Formula, Symmetry, System, Functional, Remark, Result, expt.
Sr2PdGa3, P-6m2, -, DFT-r2SCAN, -, formation energy -0.64 eV per atom, -
rhombohedral SeTeTlY, R3m, "neutral vacancy on the Y sublattice, 28-atom supercell, referenced to the pure elements", DFT-HSE06, doubtful: it includes the strain energy of another functional's geometry, formation energy 7.71 eV, -
rhombohedral C2HfN2Ti3(11-20) surface, R3m, 7.7 Å thick layer, DFT-PBEsol, -, surface energy 3.34 J/m², -
BaCo2F6, P-31m, -, PET-OMat-S (machine-learned potential), -, shear modulus (Hill average) 19.95 GPa; Young's modulus (Hill average) 53.92 GPa; elastic constant C11 88.29 GPa; elastic constant C12 52.01 GPa; elastic constant C13 47.13 GPa; elastic constant C33 78.05 GPa, -
orthorhombic Ge3Sn, Pmm2, -, r²SCAN+D3(BJ)-ATM, -, density of states within about 0.2 eV of the Fermi level 0.032 states/eV per atom, -
monoclinic Al8AsN4P2Sb, Pm, -, MACE-MPA-0 (machine-learned potential), -, bulk modulus 100 GPa, -
RaSr3S4, Cmmm, "Lu substituting for Sr (site 1 of 2), 1 in 12", DFT-HSE06, -, calculated widest gap near the Fermi level 3.176 eV; calculated gap between filled and empty levels 0.000 eV, -
hexagonal FeGeTa, P-62m, -, SevenNet-0 (machine-learned potential), -, shear modulus (Hill average) 41.17 GPa; Young's modulus (Hill average) 115.3 GPa; elastic constant C11 232.0 GPa; elastic constant C12 170.8 GPa; elastic constant C13 174.7 GPa; elastic constant C33 223.4 GPa, -
orthorhombic Al4TaTi(010) surface, Cmcm, 18.2 Å thick layer, DFT-r2SCAN, -, mean distance to the nearest neighbour 2.715 Å; distance between the film's outermost nuclei 16.45 Å; shortest distance between two atoms 2.663 Å, -
trigonal IScTe, P3m1, "sheet, 1L", DFT (LDA), doubtful, electron affinity 4.08 eV, -
triclinic HfNbZr3, P-1, -, v2-sregTM, -, density of states within about 0.2 eV of the Fermi level 1.255 states/eV per atom, -
tetragonal Au2GaSrZn, I-4m2, "neutral Sr self-interstitial, 25-site supercell", DFT-r2SCAN, -, density of states within about 0.4 eV of the Fermi level 0.371 states/eV per atom, -
monoclinic RhSi2Y2(010) surface, C2/m, 6.3 Å thick layer, DFT-r2SCAN, -, density of states within about 0.2 eV of the Fermi level 0.750 states/eV per atom, -
CsCaSbCl6, P312, -, MACE-MPA-0 (machine-learned potential), -, lowest optical phonon at the zone centre (negative if imaginary) 39.56 cm⁻¹, -
GaAl4P4As, Cm, "(010) surface, 3.9 Å film", HSEsol, -, calculated smallest direct gap 2.983 eV, -
monoclinic AlAsGa2Se3, Cm, -, DFT-r2SCAN, -, mean electron effective mass 0.13 electron masses, -
hexagonal Ni5Pd, P-6m2, -, MACE-MPA-0 (machine-learned potential), -, bulk modulus 197 GPa, -
monoclinic Fe3Ni2Pt4(100) surface, C2/m, 7.8 Å thick layer, DFT-PBEsol, -, net magnetic moment 1.29 μB per atom, -
hexagonal Ba2CuP2Pd(11-20) surface, P-6m2, 6.2 Å thick layer, DFT-PBEsol, -, work function 3.12 eV, -
Rb3BAs2, C2/c, -, DFT-r2SCAN, -, volume 34.9 Å³ per atom, volume = 34.62 Å³/atom (diffraction)
orthorhombic Ca2CuO3, Immm, "Te-on-Ca substitution, 1 out of 10", DFT-r2SCAN, -, lattice constant a 3.262 Å; lattice constant b 3.710 Å; lattice constant c 12.65 Å; mean distance from the doped site to its 7 nearest neighbours 2.410 Å; change in volume per atom 2.929 %, -
tetragonal InLaSc, P4/nmm, -, DFT-PBEsol, -, volume 28.7 Å³ per atom, -
Pd2Ag5, C2/m, "neutral Pd vacancy, 28-atom cell, Ag-rich", DFT-PBEsol, -, formation energy 0.94 eV, -
hexagonal AgPSr(11-20) surface, P63/mmc, 4.4 Å thick layer, HISS, -, calculated band gap 1.21 eV, -
monoclinic Al2InN2P, Cm, "As-on-N substitution (site 3 of 4), 1 out of 12", DFT-r2SCAN, -, substitution energy 1.55 eV, -
6R-S2Ta, R3m, "N-on-S substitution (site 1 of 4), 1 out of 16", vdW-DF2, doubtful: it includes the strain energy of another functional's geometry, substitution energy 0.07 eV, -
hexagonal CdCl3Fr, P63/mmc, "Te-on-Cl substitution, 1 out of 18", DFT-PBEsol, -, calculated widest gap near the Fermi level 2.260 eV; calculated gap between filled and empty levels 0.279 eV, -
trigonal ILaNiO6, P312, -, DFT-r2SCAN, -, volume 13.4 Å³ per atom, -
Zr2Ni3Sn2, R3m, "(11-20) surface, 10.9 Å film", r²SCAN+rVV10, -, work function 4.20 eV, -
PoSe3, Im-3m, "(001) surface, 17.6 Å film", WC, doubtful: it includes the strain energy of another functional's geometry, surface energy 0.39 J/m², -
hexagonal InGaO3, P63/mmc, "Ru substituting for In, 1 in 6", DFT-PBEsol, -, substitution energy 2.63 eV, -
Ce3CoAlS7, P63, "neutral F interstitial, 24-atom cell, from the pure elements", DFT-PBEsol, -, formation energy -2.17 eV, -